compound	space group	system	theory	remark	result	observed
Cs2NaAuO	P4/mmm, no. 123	-	SCAN0	-	calculated smallest direct gap 2.596 eV	-
GaAsO4	Cmmm	-	PET-OMAD-S (machine-learned potential)	-	shear modulus (Hill average) 105.9 GPa; Young's modulus (Hill average) 268.4 GPa; Poisson's ratio (Hill average) 0.268; longitudinal speed of sound in a polycrystal 7.535 km/s; transverse speed of sound in a polycrystal 4.243 km/s; elastic Debye temperature 656.3 K	-
VRuIrGa	F-43m, no. 216	pressure: 1.5 GPa	DFT-HSE06	-	magnetic moment 0.3 μB per atom	-
Na2YInI6	R3	-	DFT-HSE06	-	calculated band gap 3.4 eV	-
CaAlIn	I4/mmm	-	DFT-PBEsol	-	resistivity times mean free path, ρλ (in the basal plane) 14.04 10⁻¹⁶ Ω m²; resistivity times mean free path, ρλ (along c) 23.49 10⁻¹⁶ Ω m²; Poisson's ratio (Hill average) 0.254; longitudinal speed of sound in a polycrystal 4.417 km/s; transverse speed of sound in a polycrystal 2.536 km/s; elastic Debye temperature 288.5 K	-
VSe	P63/mmc	+2% uniaxial strain along [0001]	DFT-HSE06	not the ground state	largest spin moment on one atom 2.743 μB; energy relative to the unstrained cell 2.919 meV/atom; uniaxial stress, positive in tension 2.405 GPa	-
InAl2BAs4	Amm2, no. 38	-	DFT-r2SCAN	-	hole mass (harmonic mean over directions) 0.171 m_e	-
Hf2PtSe4Te2	P3m1, no. 156	-	rVV10+SOC	-	density of states within about 0.2 eV of the Fermi level 0.201 states/eV per atom	-
CoNiSn2	P-3m1, no. 164	-	PET-OMat-S (machine-learned potential)	-	bulk modulus 112 GPa	-
Pb4S3Te	Amm2	-	DFT-PBEsol	-	formation energy -0.5 eV per atom	-
Na2AcScSe4	P2/m, no. 10	-	DFT-PBEsol	-	formation energy -1.6 eV per atom	-
CsPbBr3	Cmcm	-	r2SCAN+SOC	-	formation energy -1.5 eV per atom	-
W3Mo	Pmm2, no. 25	-	SevenNet-0 (machine-learned potential)	-	volume 16 Å³ per atom	-
AgBiOTe	P4/nmm	-	DFT-r2SCAN	-	lattice constant a 4.094 Å; lattice constant c 10.14 Å; density 9.000 g/cm³; mean distance to the nearest neighbour 2.635 Å	-
La3AgO6	P2/m	-	DFT-r2SCAN	-	lowest optical phonon at the zone centre (negative if imaginary) 48.40 cm⁻¹; mean electronic relative permittivity 5.233; long-wavelength refractive index (mean over directions) 2.288	-
Y2SbTe	C2/m	-	OFR2	-	calculated band gap 0.0 eV	-
Pb3CdSnS5	R3m	-	PET-OMat-S (machine-learned potential)	-	lowest optical phonon at the zone centre (negative if imaginary) 31.04 cm⁻¹	-
Ti3C	Cmcm, no. 63	-	DFT-PBEsol	-	formation energy -0.4 eV per atom	-
Ba2AlTaO6	Fm-3m	-	DFT (LDA)	doubtful	hole mass (harmonic mean over directions) 1.201 m_e	-
Cu2Zn3O5	R3m, no. 160	same cell size and shape as Cd2Zn3O5	DFT-PBEsol	-	lowest optical phonon at the zone centre (negative if imaginary) 53.78 cm⁻¹	-
YLuV2O8	I-4m2, no. 119	-	DFT-PBEsol	-	formation energy -3.1 eV per atom	-
Sr3CaRh6Mg2	R3m, no. 160	-	DFT-PBEsol	-	calculated band gap 0.0 eV	-
Co3Sn2Ge2	Immm, no. 71	-	DFT-r2SCAN	-	density 8.641 g/cm³; mean distance to the nearest neighbour 2.474 Å; lattice constant a 3.956 Å; lattice constant b 4.582 Å; lattice constant c 11.86 Å; mean distance from the Sn site to its 12 nearest neighbours 2.832 Å	-
Sr2Cu2MgO2Se2	I4/mmm	-	MN15	-	calculated smallest direct gap 4.117 eV	-
WV2N	C2/m, no. 12	-	WC	-	density of states within about 0.2 eV of the Fermi level 0.736 states/eV per atom; mean Fermi velocity 3.614 10⁵ m/s	-
Sb4Se3	R-3m, no. 166	pressure: 2 GPa	HSE06+D3(BJ)	-	volume 25 Å³ per atom	-
rutile-type ruthenia	-	biaxially strained by +3% in the (110) plane, cell otherwise fixed	DFT-HSE06	-	density of states within about 0.2 eV of the Fermi level 0.197 states/eV per atom	-
CsCaH2F	P4/mmm, no. 123	-	r2SCAN+D3(BJ)-ATM	-	formation energy -1.6 eV per atom	-
2H-aluminium nitride	-	ε_[0001] = -2%, uniaxial	DFT-r2SCAN	-	lattice constant a 3.118 Å; lattice constant c 4.876 Å; density 3.316 g/cm³; mean distance to the nearest neighbour 1.883 Å; shortest distance from N to its first shell of neighbours 1.883 Å; longest distance from N to its first shell of neighbours 1.885 Å	unstrained AlN (point group 6mm, P63mc): density = 3.26 g/cm³; unstrained AlN (wurtzite, P63mc): a = 3.112, c = 4.982 Å
FeB (iron monoboride)	Cmcm, no. 63	sheared by +2.25% between the [100] and [001] axes	r2SCAN+rVV10	-	density of states within about 0.2 eV of the Fermi level 0.469 states/eV per atom; mean Fermi velocity 3.895 10⁵ m/s; spin polarisation near the Fermi level -48.42 %; largest spin moment on one atom 2.029 μB; energy relative to the unstrained cell 2.736 meV/atom; shear stress 4.846 GPa	unstrained FeB (Pnma): ordered moment = 1.1 μB (for Fe, 4 K, magnetisation)
RhCu5	P4/mmm	-	r2SCAN+SOC	-	density of states within about 0.2 eV of the Fermi level 0.611 states/eV per atom	-
CuSbSiTe4	I-4	-	MS2	-	calculated band gap 0.0 eV	-